{"formula": "AgSeO4", "sg": "C2/c, no. 15", "xc": "Boltzmann equation in r²SCAN", "share of the lattice thermal conductivity that is tunnelling between modes at 300 K by the Boltzmann equation in r2SCAN [%]": 9.22, "mean width of the phonons, as a share of their frequency, in r2SCAN at 300 K [%]": 3.6}
{"formula": "Zr3Ni4As4", "sg": "Immm, no. 71", "case": "spin-orbit: if heavy", "xc": "isotropic Eliashberg theory in r²SCAN", "superconducting temperature by isotropic Eliashberg theory [K]": 0.0}
{"formula": "CaCu2O4", "sg": "I41/a, no. 88", "xc": "HSE06", "lattice thermal conductivity along a at 300 K by the Boltzmann equation in HSE06 [W/(m K)]": 12.79, "lattice thermal conductivity along b at 300 K by the Boltzmann equation in HSE06 [W/(m K)]": 12.79, "lattice thermal conductivity along c at 300 K by the Boltzmann equation in HSE06 [W/(m K)]": 18.65, "free path beyond which half of the heat is carried at 300 K by the Boltzmann equation in HSE06 [nm]": 54.6, "mean lattice thermal conductivity with one isotope of each element at 300 K by the Boltzmann equation in HSE06 [W/(m K)]": 14.91, "share of the heat-carrying phonons' scattering that is by four-phonon collisions at 300 K by the Boltzmann equation in HSE06 [%]": 4.1}
{"formula": "2H-MoS2", "sg": "P63/mmc", "xc": "r²SCAN+rVV10", "bulk modulus [GPa]": 58, "measured": "bulk modulus = 53.4 GPa"}
{"formula": "forsterite (Mg2SiO4)", "sg": "Pnma", "xc": "r²SCAN+U", "shear modulus [GPa]": 84, "Young's modulus [GPa]": 208, "measured": "shear modulus = 81 GPa (α (olivine), 300 K), Young's modulus = 198 GPa (296 K, from the bulk modulus and Poisson's ratio measured by Chung)"}
{"formula": "AgAlSeS", "sg": "Cc", "xc": "r2SCAN", "volume [Å³ per atom]": 22.8}
{"formula": "Sc2Mo3O12", "sg": "Pbcn", "xc": "HSE06", "theoretical band gap [eV]": 5.15}
{"formula": "SrMnSbF", "sg": "P4/nmm, no. 129", "xc": "r2SCAN", "volume [Å³ per atom]": 22.1}